Computed values

RuCuAl4 (P4/mmm), neutral interstitial Al (Al_i), supercell of 24 atoms
functional: r2SCAN meta-GGA
density of states N(E) averaged over approximately EF ± 0.4 eV: 0.357 states/eV per atom

WMo3 (R-3m)
functional: r2SCAN meta-GGA
density of states N(E) averaged over approximately EF ± 0.4 eV: 0.550 states/eV per atom

Ni8GeSi3 (Pm), neutral Ni monovacancy (V_Ni) (site 2 of 8), supercell of 24 atoms
functional: GGA-PBEsol
mean outward relaxation of the nearest neighbours around the defect: -0.021 angstrom
largest displacement of a host atom: 0.074 angstrom

YCI, Sc on the Y site (Sc_Y) in a sheet, substituted fraction x = 1/8
functional: GGA-PBE
remark: doubtful
vacuum work function: 4.42 eV

Na2CdSnSe4 (010) surface (C2/m), 8.0 Å thick film
functional: GGA-PBEsol
ionisation energy: 5.43 eV

TaTiB2 (R-3m)
functional: SevenNet-l3i5 (machine-learned potential)
atomic volume: 11.9 Å3/atom

ZrTe2 (P-3m1), ultrathin sheet, 1L
functional: DFT-LDA
vacuum work function: 5.03 eV

IrCuAl3 (11-20) surface (P3m1), 4.2 Å thick film
functional: GGA-PBE
calculated bandgap: 0.00 eV

MgHg2Te3 (I-4m2)
functional: r2SCAN meta-GGA
lattice parameter a: 4.638 angstrom
cell parameter along the c axis: 19.48 angstrom
ρ: 6.407 g/cm3
mean nearest-neighbour distance: 2.820 angstrom
average distance from Hg to its 4 nearest neighbors: 2.848 angstrom

LaYGeI2 (R3m), ultrathin sheet, 2L
functional: r2SCAN+rVV10
remark: doubtful
EA: 4.72 eV

rutile-type SiO2
functional: DFT-LDA
calculated direct gap Eg,dir: 5.137 eV
expt.: optical gap = 8.75 eV (single crystal, 290 K, optical absorption threshold)

rock-salt LuSe (Fm-3m), (110) surface, 7.8 Å film
functional: GGA-PBE
remark: doubtful: it includes the strain energy of another functional's geometry
E_surf: 0.72 J m-2

Li2AuGa (F-43m), Ge on the Ga site (Ge_Ga), substituted fraction x = 1/8
functional: vdW-DF-cx
remark: doubtful: it includes the strain energy of another functional's geometry
energy of substitution: 0.00 eV

Fe2P-type Pt2Ge (P-62m)
functional: DFT-LDA
remark: doubtful: it includes the strain energy of another functional's geometry
ΔHf: -0.34 eV atom⁻¹

Mo2Se3Te (P-3m1), neutral Te monovacancy (V_Te), 36-atom simulation cell, with respect to the elemental phases
functional: PBE+D3(BJ)
E_f: 2.27 eV

CdHgZnTe3 (100) surface (Imm2), 9.0 Å thick film
functional: r2SCAN meta-GGA
EA: 3.88 eV